- tetragonal CaKSb (space group No. 129): DFT (PBE) calculated Eg 1.52 eV
- orthorhombic RuV3P4 (space group No. 53): r2SCAN meta-GGA mean atomic volume 13.4 Å3/atom
- monoclinic CoAgF5 (space group No. 10): r2SCAN+U calculated direct band gap 0.89 eV
- hexagonal Nb2Zr3Si3B (space group No. 193): a learned potential, which relaxed it where DFT didn't relaxed volume (MLIP only) 16.04 Å3/atom, formation energy after relaxation with a machine-learned potential only -0.865 eV atom⁻¹, ML-potential energy above competing phases at the potential's own optimised structure 45 meV per atom
- FeV3O6 (space group R3): r2SCAN+U calculated Eg 0.13 eV
- monoclinic Ba3ClF5 (space group No. 11): DFT (PBE) formation energy from the elements -3.67 eV atom⁻¹
- rhombohedral CaTlF3 (space group No. 161): HSE06 hybrid DFT formation energy from the elements -3.12 eV atom⁻¹
- cubic MgLu2Se4 (space group No. 227): r2SCAN meta-GGA K0 59 GPa
- monoclinic WO3 (space group No. 14): r2SCAN meta-GGA K0 47 GPa
- tetragonal MgCs2H4 (space group No. 139): AFQMC on cohesion (with the RPA's size correction) AFQMC cohesive energy 2.13 eV atom⁻¹, fraction of the cohesive energy due to electron correlation 33 %
- hexagonal CuZr5Sb3 (space group No. 193): r2SCAN meta-GGA net spin moment 0.00 μB/atom
- orthorhombic ZnYCsTe3 (space group No. 63): r2SCAN meta-GGA formation energy from the elements -1.32 eV atom⁻¹
- tetragonal NiK2BrCl4 (space group No. 123): r2SCAN+U+rVV10 largest atomic magnetic moment 1.30 μB, spontaneous magnetization 0.05 T
- cubic NbAg3Se4 (space group No. 215): r2SCAN+rVV10 minimum of the donor d character at the valence band edge and the acceptor d character at the conduction band edge 24 %
- tetragonal inverse Heusler SnRhMn2: DFT (PBE) net spin moment 0.18 μB/atom [experiment: saturation moment per atom = 0.4925 μB (inverse tetragonal Heusler, 1.8 K, SQUID magnetometry)]
- orthorhombic NiKCl3 (space group No. 62), element: Ni: r2SCAN+U+V (U and V by linear response) largest magnetic moment on any atom calculated with r2SCAN+U+V 1.75 μB